Simulation summary

[r²SCAN with spin–orbit coupling] hexagonal CrSi₂ (remark: The undoped crystal's own electrons and holes change the coefficient by 10 μV/K or more up to 10¹⁹ per cm³ at 600 K and up to 10²⁰ at 900 K, and the second set's often at heavier doping and lower temperature too. Those values hang on the gap, and on giving electrons and holes the same relaxation time. HSE06 gives these bands a gap of 1.37 eV): n_i at room temperature = 1.4e+15 per cm³, n_i at 600 K = 1.3e+18 per cm³, n_i at 900 K = 2e+19 per cm³
[r²SCAN with spin–orbit coupling] alpha-NaFeO2-type BiKSe₂, hole transport (remark: The undoped crystal's own electrons and holes change the coefficient by 10 μV/K or more up to 10¹⁹ per cm³ at 900 K, and the second set's often at heavier doping and lower temperature too. Those values, of which some even have their sign reversed, hang on the gap, and on giving electrons and holes the same relaxation time. r2SCAN usually makes a gap too narrow. HSE06 gives these bands a gap of 1.17 eV): Seebeck coefficient α for a doping density of 1e+18/cm³ at room temperature = 762 uV/K, Seebeck coefficient α for a doping density of 1e+19/cm³ at room temperature = 564 uV/K, Seebeck coefficient α for a doping density of 1e+20/cm³ at room temperature = 365 uV/K, Seebeck coefficient α for a doping density of 1e+21/cm³ at room temperature = 169 uV/K
[hybrid DFT (HSE06)] CaSbF₅ (space group #9): high-frequency dielectric constant = 2.27, RI = 1.51, n_max − n_min = 0.056, reflectance R (hν < E_g) = 0.041, electronic polarisability = 8.27 Å³ per formula unit
[DFT (r2SCAN)] Sr₃B₂S₆ (space group #15), at 300 K: lattice thermal conductivity (k_L) = 1.6 W/m-K, lattice thermal conductivity κ_l in the absence of isotopic disorder = 1.6 W/m-K, lattice thermal conductivity κ_L for 100 nm grains = 1.3 W/m-K, phonon thermal diffusivity = 1.1 mm²/s, heat capacity at constant volume (C_v) = 1.48 MJ/(m³ K), heat-capacity-weighted mean anharmonic linewidth relative to frequency (%) = 2.4
[DFT (r2SCAN)] Ga₄CdP₄S (space group #160), at 300 K: κ_lat (a axis) = 29 W/m-K, phonon thermal conductivity along b = 29 W/m-K, lattice thermal conductivity κ_l in the c direction = 11 W/m-K
[r²SCAN+rVV10] Ba3AlS4Br (space group Pnma), at 600 K: intragrain lattice thermal conductivity along a for a grain size of 100 nm = 0.46 W/m-K, b-axis lattice thermal conductivity of a single 100 nm grain = 0.55 W/m-K, intragranular κ_lat along the c axis (grain size 100 nm) = 0.47 W/m-K
[DFT-PBEsol] Zr₇P₄ (space group #12): median phonon energy weighted by contribution to the resistivity at 77 K = 16 meV
[DFT (r2SCAN)] NiSi₆₄ (space group #215) (remark: has imaginary modes): phonon ω_min (imaginary modes negative) = -39 cm-1, highest lattice vibrational frequency = 515 cm-1
[HSE06 with spin–orbit coupling] KSnAs (space group P63mc): undoped electrical conductivity over relaxation time along the a axis at 600 K = 0.00070 ×10¹⁸ per Ω m s, undoped electrical conductivity over relaxation time along the a axis at 900 K = 0.022 ×10¹⁸ per Ω m s, intrinsic c-axis conductivity normalised by the relaxation time τ at 600 K = 0.00086 ×10¹⁸ per Ω m s, intrinsic c-axis conductivity normalised by the relaxation time τ at 900 K = 0.029 ×10¹⁸ per Ω m s
[r²SCAN+rVV10] Mn₃Si₂Te₆ (space group #163): highest lattice vibrational frequency = 481 cm-1, mean vibrational frequency = 147 cm-1, Debye temperature θ_D from the average phonon frequency = 282 K, widest phononic band gap = 126 cm-1, zero-point energy = 27.4 meV per atom, constant-volume specific heat (Cv, 298 K) = 0.262 kJ/(kg K) [experiment: Debye temperature = 159 K (trigonal, single crystal, calorimetric, heat-pulse relaxation calorimetry)]
[r²SCAN+U] CrDyTeO₆ (space group #163) (remark: 4f levels left out): formation energy relative to the convex hull = 0.0 meV per atom, ρ = 6.60 g/cm^3, net magnetisation without the 4f contribution = 0.00 μB per formula unit, SOC-corrected formation energy = -2.410 eV atom⁻¹
[r²SCAN+U] Ga₂NiTeO₆ (space group #15), at 300 K: κ_lat (a axis) = 6.6 W/m-K, phonon thermal conductivity along b = 6.3 W/m-K, lattice thermal conductivity κ_l in the c direction = 10 W/m-K
[DFT (r2SCAN)] ErLiP₄O₁₂ (space group #15), at 600 K: median mean free path Λ of thermal energy carriers = 8.8 nm, thermal-conductivity-weighted median phonon group velocity = 2.9 km/s, median heat-carrier lifetime = 2.9 ps
[r²SCAN+U] SnInCo₂O₆ (space group #146), at 300 K: lattice thermal conductivity (k_L) = 14 W/m-K, lattice thermal conductivity κ_l in the absence of isotopic disorder = 14 W/m-K, lattice thermal conductivity κ_L for 100 nm grains = 6.6 W/m-K, phonon thermal diffusivity = 4.7 mm²/s, heat capacity at constant volume (C_v) = 2.87 MJ/(m³ K), heat-capacity-weighted mean anharmonic linewidth relative to frequency (%) = 1.2
[DFT (r2SCAN)] GaInCaF₆ (space group #149): high-frequency dielectric constant = 2.42, phonon contribution to the static permittivity = 10.1, RI = 1.56, n_max − n_min = 0.007, reflectance R (hν < E_g) = 0.047, electronic polarisability = 12.0 Å³ per formula unit
[r²SCAN+rVV10] GeAsP (space group #5), at 600 K: median velocity of phonons carrying heat along the worst-conducting direction = 1.1 km/s, median lifetime of phonons carrying heat along the worst-conducting direction = 32 ps